First-principles data

* TiNi2Cu in Pmmn, #59: HLE17 density of states within about 0.2 eV of the Fermi energy 0.583 states/eV per atom
* Pb3S2Se in C2/c, (010) surface, 19.0 Å film: DFT (PBEsol) ionization energy 4.36 eV
* Zr2NiAu3Al2 in P3m1, #156, Ti-on-Zr substitution (Ti_Zr) (next to 6 Al, 7 Au and 1 Ni), doped with 25% titanium: HSE03 density of states within about 0.4 eV of the Fermi energy 0.413 states/eV per atom
* Ti6IrGe2 in P-62m, neutral Ti vacancy (13-fold site), 27-atom cell, from the pure elements: DFT (r2SCAN) ΔE_f 2.95 eV
* Cd3Zn2S3Te2 in I-4m2: hybrid DFT (HSE06) theoretical largest energy gap near the Fermi level 1.488 eV, theoretical E_gap (HOMO-LUMO) 1.488 eV
* ScSi2TaO8 in I-4, neutral O vacancy (site 1 of 2), 48-atom cell: DSH theoretical largest energy gap near the Fermi level 3.601 eV, theoretical E_gap (HOMO-LUMO) 3.601 eV
* Ba2ZnO3 in C2/c, #15, Pd-on-Zn substitution (Pd_Zn), sublattice concentration 1/4: RS-DDH+SOC theoretical largest energy gap near the Fermi level 3.462 eV, theoretical E_gap (HOMO-LUMO) 3.462 eV
* BaSr2Cu in R-3m, #166: DFT (r2SCAN) density of states within about 0.2 eV of the Fermi energy 1.052 states/eV per atom, average Fermi velocity 2.604 10⁵ m/s
* MgZn2WO6 in R3, #146, neutral vacant W site (Va_W), 40-atom supercell: PBEsol+SOC net magnetic moment of the simulation cell (spin only) 5.999 μ_B, largest local magnetic moment (spin contribution) 0.629 μ_B, max. abs. orbital moment on a single atom 0.007 μ_B
* (010) ordered CsCuS0.5Se0.5 surface in Amm2, #38, 10.7 Å slab: PET-OMat-S (machine-learned potential) surface formation energy 0.23 J/m2
* Ni2Rh2Pd in Immm, #71: HSEsol density of states within about 0.4 eV of the Fermi energy 0.525 states/eV per atom, spin polarization near E_F -37.33 %, largest local magnetic moment (spin contribution) 1.190 μ_B
* double perovskite Ba2ScSbO6, S-on-O substitution (S_O), sublattice concentration 1/24: BEEF-vdW theoretical largest energy gap near the Fermi level 2.908 eV, theoretical E_gap (HOMO-LUMO) 2.908 eV; vs experiment: undoped Ba2ScSbO6 (Fm-3m): band gap = 4.2 eV (powder, diffuse reflectance)
* AgCd2GaS4 in Pmn21, Bi substituting for S (site 3 of 3), 1 in 16: N12 net magnetic moment of the simulation cell (spin only) 0.997 μ_B
* SiO2 in P2_12_12_1, #19, Au-on-Si substitution (Au_Si) (site 2 of 2), sublattice concentration 1/16: DFT (PBEsol) net magnetic moment of the simulation cell (spin only) 1 μ_B, largest local magnetic moment (spin contribution) 0.255 μ_B
* CdSn7O8 in P4mm, #99: HSE06+D3(BJ) density of states within about 0.4 eV of the Fermi energy 0.110 states/eV per atom
* SrY3Zn4 in P4/mmm, #123, La-on-Sr substitution (La_Sr), sublattice concentration 1/4: BEEF-vdW density of states within about 0.4 eV of the Fermi energy 0.864 states/eV per atom
* Zr6N5O in C2/m, #12: DFT (r2SCAN) density of states within about 0.4 eV of the Fermi energy 0.345 states/eV per atom, Voigt–Reuss–Hill shear modulus 136.9 GPa, Young's modulus E in the Hill approximation 346.6 GPa, Hill-averaged Poisson ratio 0.266, aggregate compressional wave velocity V_P 7.694 km s⁻¹, speed of sound (shear waves, polycrystal) 4.346 km s⁻¹
* CaZn2Sn2 in I4/mmm, (100) surface, 6.7 Å film: DFT (r2SCAN) mean NN distance 2.782 Å, slab thickness between the outermost nuclei 4.916 Å, shortest interatomic distance 2.482 Å
* (100) MgPd8 surface in I4/mmm, #139, 16.5 Å slab: DFT (PBEsol) surface formation energy 2.01 J/m2
* NbPtB in Cmcm, #63, neutral vacant B site (Va_B), 30-atom simulation cell, with respect to the elemental phases: DFT (PBEsol) ΔE_f 2.58 eV
* Y2ZrRh3 in P-3m1, #164: PET-OMat-S (machine-learned potential) ΔE_f -0.80 eV/atom
* Mg4La5Ag in P4/mmm, Cu substituting for Ag, 1 in 4: hybrid DFT (HSE06) density of states within about 0.4 eV of the Fermi energy 0.848 states/eV per atom
* (110) TaWMo2 surface in P4/mmm, #123, 9.0 Å slab: DFT (r2SCAN) vacuum work function 4.65 eV
* LaHg2Tl in Fm-3m, #225, neutral vacant Tl site (Va_Tl), 32-atom supercell: DFT (r2SCAN) mean radial displacement of the defect's first coordination shell (positive outward) -0.298 Å, largest host-atom relaxation distance 0.298 Å
* Mn2CoO6 in C2/m: r2SCAN+D3(BJ) (remark: not the ground state) theoretical band gap 0.61 eV
* Sr3AuIn3Ge2 in P-62m, #189: PET-OMAD-S (machine-learned potential) (remark: without LO-TO splitting) ω_max(Γ) 152 1/cm
* VTaO4 in P21/c, (010) surface, 9.4 Å film: hybrid DFT (HSE06) theoretical band gap 2.57 eV
* Zr2TiN in Immm, #71: hybrid DFT (HSE06) theoretical band gap 0.00 eV
* BaBr2 in P31m, #157, neutral vacant Br site (Va_Br) (11-fold site), supercell of 27 atoms, under bromine-rich conditions: PET-OMat-S (machine-learned potential) ΔE_f 3.47 eV
* alpha-PbO2 in Pbcn, #60, Co-on-Pb substitution (Co_Pb), sublattice concentration 1/8: DFT (r2SCAN) (remark: doubtful) substitution energy 1.25 eV
* CaPb2Br6, Te-on-Br substitution (Te_Br) (next to 3 Pb) in a sheet, sublattice concentration 1/18: HISS (remark: doubtful) conduction band minimum below the vacuum level 5.90 eV
* BaAuNiF6 in C2, #5: hybrid DFT (HSE06) a-axis lattice constant 5.960 Å, length of lattice vector c 5.476 Å, mass density 5.431 g cm⁻³, mean NN distance 2.087 Å, average distance between Ni and its 6 nearest neighbours 2.031 Å